Calculated properties

BEEF-vdW predicts that Ge6Se5Te (space group C2/m, monoclinic) (remark: doubtful: the gap is so narrow that the bands may be inverted) has a harmonic mean of the directional hole effective masses of 0.081 m₀.
BLYP predicts that PuSe (space group Pm-3m, cubic) has a volume per atom of 25.3 Å³/atom. Experiment gives PuSe (Fm-3m) a volume of 24.05 Å³/atom (diffraction).
SevenNet-0 (machine-learned potential) predicts that SrFeHgGa2 (space group P4/mmm, tetragonal) (remark: not the ground state) has a volume per atom of 22.1 Å³/atom.
HSE06 gives FeCoPd6 (space group P4/mmm, tetragonal) (remark: doubtful: the run may have ended in a false, metastable or unconverged electronic or spin state) a D(E) averaged from about 0.2 eV below to about 0.2 eV above EF of 0.458 states/eV per atom, a spin polarization near EF of -55.14 % and a highest spin moment of any atom of 3.814 Bohr magnetons.
PET-OMat-S (machine-learned potential) predicts that Ru6In5Sn (space group Cmmm, orthorhombic) has a volume per atom of 16.9 Å³/atom.
r²SCAN+rVV10 predicts that Ca2CuGa3Al4 (space group P-4m2, tetragonal) has a D(E) averaged from about 0.2 eV below to about 0.2 eV above EF of 0.209 states/eV per atom.
vdW-DF predicts that NbVN2 (space group Fdd2, orthorhombic) has a D(E) averaged from about 0.4 eV below to about 0.4 eV above EF of 0.236 states/eV per atom and an E − E(Imm2 ordering) of 6.766 meV/atom.
RPA@r²SCAN gives TiVN2 (space group R-3m, rhombohedral) an E_form of -1.42 eV/atom.
PBEsol predicts that K2LiAs (space group Cmcm, orthorhombic) has a density of 2.232 g cm⁻³, a mean nearest-neighbour distance of 2.924 Å, a unit-cell edge length a of 9.985 Å, a lattice parameter b of 8.052 Å, a unit cell dimension c of 5.923 Å and an avg. NN distance at the As site (2 neighbors) of 2.487 Å.
DD-r²SCANH gives CaInAlF6 (space group P312, trigonal) a computed VBM–CBM gap of 7.00 eV.
MGGAC predicts that W2CoPt2Ni (space group P4mm) has a magnetic moment of 0.38 μB per atom.
PBEsol gives LiAg2Cl3 (space group Cmcm, orthorhombic) (remark: doubtful: it relaxed to a cell whose proportions differ from the given one's by over 8%) an incompressibility of 48 GPa.